DFT results

At the r2SCAN level, Ti2Ta2GaC3 [No. 194] shows a magnetic moment of 0.00 Bohr magnetons per atom. Measurements on KU2Se6 (Immm) find a volume of 27.17 Å³/atom (153 K, diffraction). At the PBE level, KU2Se6 [No. 71] shows a cell volume per atom of 27.6 Å3/atom. According to r2SCAN, HfHg3 [Pm-3m] has a mass density of 15.39 g/cm^3, an energy relative to the most stable decomposition products of 91 meV/atom, a cohesive energy of 1.91 eV/atom and a Fermi-level density of states of 0.70 per eV per atom. At the r2SCAN+D4 level, LiH2PO4 [No. 13] shows a magnetic moment of 0.00 Bohr magnetons per atom.